DFT results

When Bi1 Ho1 Pt1 (F-43m) is measured, a = 6.632 Å (powder X-ray diffraction).
Task: estimate the GGA-PBEsol result for Bi1 Ho1 Pt1 (F4̄3m, cubic).
Answer: lattice constant a 6.656 Å, density 12.82 g/cm³ and mean distance to the nearest neighbour 2.882 Å

Q: What does DFT-LDA give for Sc2InAlO6 (R3)?
A: The lattice constant a is 5.174 Å, the lattice constant c is 13.87 Å, the density is 5.079 g/cm³ and the mean distance to the nearest neighbour is 1.960 Å.

Task: estimate the GGA-PBEsol result for Mo1 Ru3 (Imm2, orthorhombic) (under uniaxial strain of -0.75% in the [001] direction).
Answer: lattice constant a 2.725 Å, lattice constant b 8.620 Å, lattice constant c 4.670 Å, density 12.09 g/cm³, mean distance to the nearest neighbour 2.646 Å and shortest distance from Ru to its first shell of neighbours 2.643 Å

Experiment gives Mo (Im-3m) a = 3.147 Å (bcc, standard value) and a density of 10.2 g/cm³ (cubic).
Task: estimate the GGA-PBE result for Mo (molybdenum).
Answer: lattice constant a 3.162 Å, density 10.08 g/cm³ and mean distance to the nearest neighbour 2.739 Å

Task: estimate the r²SCAN result for Nb3AsP2 (Cm) (-1% biaxial strain in the (010) plane).
Answer: lattice constant a 11.92 Å, lattice constant b 3.419 Å, lattice constant c 9.987 Å, density 7.063 g/cm³, mean distance to the nearest neighbour 2.537 Å and shortest distance from P to its first shell of neighbours 2.503 Å

Q: What does GGA-PBE give for Al3 As2 In3 Sb4 (Cm, monoclinic) (under uniaxial strain of +0.75% in the [001] direction)?
A: The lattice constant a is 19.22 Å, the lattice constant b is 4.439 Å, the lattice constant c is 8.976 Å, the density is 4.747 g/cm³, the mean distance to the nearest neighbour is 2.667 Å and the shortest distance from Al to its first shell of neighbours is 2.592 Å.

Task: estimate the PBE+D3(BJ) result for Ga4 S1 Se3 (P3m1, trigonal) ((0001) biaxial strain, ε = -2.4%).
Answer: lattice constant a 3.639 Å, lattice constant c 15.95 Å, density 4.973 g/cm³, mean distance to the nearest neighbour 2.418 Å, shortest distance from Ga to its first shell of neighbours 2.357 Å and longest distance from Ga to its first shell of neighbours 2.442 Å

Q: What does DFT-LDA give for Co2 Cu1 Ga1 O4 (C2/m, monoclinic) ((100) biaxial strain, ε = +1.6%)?
A: The lattice constant a is 11.60 Å, the lattice constant b is 2.817 Å, the lattice constant c is 4.897 Å, the density is 6.596 g/cm³, the mean distance to the nearest neighbour is 1.888 Å and the shortest distance from Co to its first shell of neighbours is 1.867 Å.

Task: estimate the GGA-PBEsol result for Mo1 Si4 Ti3 (Pmmm, orthorhombic) ((010) biaxial strain, ε = -0.75%).
Answer: lattice constant a 3.466 Å, lattice constant b 4.344 Å, lattice constant c 7.456 Å, density 5.206 g/cm³, mean distance to the nearest neighbour 2.541 Å and shortest distance from Si to its first shell of neighbours 2.535 Å

Q: What does DFT-LDA give for C3 Sc1 Zr2 (I4/mmm, tetragonal) ((110) biaxial strain, ε = +1.5%)?
A: The lattice constant a is 3.278 Å, the lattice constant c is 14.04 Å, the density is 5.799 g/cm³, the mean distance to the nearest neighbour is 2.293 Å, the shortest distance from Zr to its first shell of neighbours is 2.293 Å and the longest distance from Zr to its first shell of neighbours is 2.346 Å.

Task: estimate the GGA-PBEsol result for W3Mo (P2/m).
Answer: lattice constant a 2.737 Å, lattice constant b 4.445 Å, lattice constant c 5.221 Å, density 17.19 g/cm³, mean distance to the nearest neighbour 2.724 Å and β of the conventional cell 100.1 °

Task: estimate the GGA-PBE result for Hf1 N5 Nb4 (I4/mmm, tetragonal) (under uniaxial strain of +0.75% in the [001] direction).
Answer: lattice constant a 3.120 Å, lattice constant c 22.78 Å, density 9.290 g/cm³, mean distance to the nearest neighbour 2.211 Å, shortest distance from Nb to its first shell of neighbours 2.221 Å and longest distance from Nb to its first shell of neighbours 2.446 Å

Q: What does GGA-PBE give for Al2 Fe1 Mn1 (P4/mmm, tetragonal)?
A: The lattice constant a is 4.062 Å, the lattice constant c is 3.019 Å, the density is 5.490 g/cm³ and the mean distance to the nearest neighbour is 2.531 Å.

Task: estimate the rev-vdW-DF2 result for Ge1 O2 Sn1 (Cm, monoclinic).
Answer: lattice constant a 4.879 Å, lattice constant b 4.704 Å, lattice constant c 11.59 Å, density 5.576 g/cm³, mean distance to the nearest neighbour 1.988 Å and β of the conventional cell 90.39 °

Experimentally, unstrained SiO2 (cristobalite, P41212) has a density of 2.3 g/cm³ (listed as specific gravity). Experimentally, unstrained SiO2 (α-cristobalite, P41212) has a = 4.97, c = 6.93 Å (298 K).
Q: What does GGA-PBE give for α-cristobalite SiO2 (P41212) (-1% uniaxial strain along [001])?
A: The lattice constant a is 5.088 Å, the lattice constant c is 7.039 Å, the density is 2.190 g/cm³, the mean distance to the nearest neighbour is 1.625 Å, the shortest distance from Si to its first shell of neighbours is 1.625 Å and the longest distance from Si to its first shell of neighbours is 1.625 Å.

Q: What does GGA-PBEsol give for Co2AgPd (P2/m) (spins ferromagnetic)?
A: The lattice constant a is 4.576 Å, the lattice constant b is 2.656 Å, the lattice constant c is 4.605 Å, the density is 10.45 g/cm³, the mean distance to the nearest neighbour is 2.646 Å and the β of the conventional cell is 109.5 °.